Calculated properties

| compound | symmetry | method | remark | result | experimental value |
|---|---|---|---|---|---|
| copper(I) sulfide (Cu₂S) | Pn3̄m | LDA | - | atomic volume 19.0 Å³/atom | Cu2S (P43212): volume 15.02 Å³/atom (diffraction) |
| Ga1 In1 Mo2 O8 | P3̄m1 | PET-MAD-S 1.6 (machine-learned potential) | without LO-TO splitting | highest phonon wavenumber at q = 0 (without LO–TO splitting) 983 1/cm | - |